## LiCuS (F-43m, no. 216), external pressure of 4 GPa
PBEsol+D3(BJ) results
cell volume per atom: 12.7 Å3/atom

## wurtzite ZnTe (P63mc), +3% biaxial strain in the (0001) plane
DFT (PBEsol) results
remark: doubtful
one-third of the trace of the high-frequency dielectric tensor: 8.995
orientationally averaged refractive index in the long-wavelength limit: 2.999
experiment: unstrained ZnTe (F-43m): electronic permittivity = 7.28 (300 K); unstrained ZnTe (cubic, point group -43m, F-43m): refractive index = 3.01 (single crystal, at 616 nm)

## Sr2TiPbO6 (P4/mmm, no. 123)
PBE0 results
computed energy gap: 1.84 eV

## In2PAs (P-4m2, no. 115)
AM05 results
cell volume per atom: 26.9 Å3/atom

## CuCo2AlO4 (C2/m, no. 12), biaxially strained by -0.75% in the (001) plane
PET-OMAD-S (machine-learned potential) results
strain energy per atom: 1.205 meV/atom
mean in-plane normal stress in the tension-positive convention: -2.688 GPa

## TaTe2 (tantalum(IV) telluride) (P63/mmc, no. 194)
DFT (LDA) results
frequency of the lowest Γ-point optical mode (negative values denote imaginary frequencies): 28.21 cm^-1

## pyrargyrite Ag3SbS3 (R3c), -2.4% biaxial strain in the (0001) plane
HSE06@PBE results
computed energy gap: 0.88 eV
experiment: unstrained Ag3SbS3 (R3c): band gap = 1.91 eV (single crystal, 300 K, optical absorption edge)

## HfZr4O10 (I4/m, no. 87), biaxially strained by -0.75% in the (001) plane
DFT (PBEsol) results
lattice constant a: 7.937 Å
cell length c: 5.073 Å
mass density: 7.310 g/cm3
mean nearest-neighbor separation: 2.175 Å
smallest first-neighbour distance of oxygen: 2.170 Å
first-shell O bond distance (max.): 2.187 Å

## Mg2AuAg (Fm-3m), +3% biaxial strain in the (111) plane
PET-OMAD-S (machine-learned potential) results
strain energy per atom: 15.20 meV/atom
mean in-plane normal stress in the tension-positive convention: 4.431 GPa

## NiCu2Al (R-3m, no. 166)
LAK results
computed energy gap: 0.00 eV

## PbAl2TiO6 (P4/mmm, no. 123), fixed PbAl2HfO6 cell
DFT (LDA) results
remark: doubtful
harmonic average of the effective mass of holes over crystal directions: 0.397 m_e

## TiSn3S8 (R-3m, no. 166), fixed HfSn3S8 cell
B3LYP results
computed energy gap: 1.65 eV

## W4Ag3 (Fmm2, no. 42)
DFT (PBE) results
DOS near E_F (about ±0.2 eV): 0.606 states/eV per atom

## diamond cubic Si (Fd-3m)
LAK results
remark: without LO-TO splitting
highest-frequency Γ mode without LO–TO splitting: 521 cm^-1
experiment: highest zone-centre phonon = 520 cm⁻¹ (diamond cubic, single crystal, micro-Raman)

## L1₂-ordered Pt3Ag
DFT (PBEsol) results
lattice constant a: 3.938 Å
mass density: 18.85 g/cm3
mean nearest-neighbor separation: 2.785 Å
experiment: a = 3.9 Å (AuCu3 I type (L1_2))

## HgZnS2 (P3m1, no. 156), (0001)-plane biaxial strain: -3.6%, cell clamped out of plane
PET-OMat-S+D3(BJ) (machine-learned potential) results
frequency of the lowest Γ-point optical mode (negative values denote imaginary frequencies): 26.92 cm^-1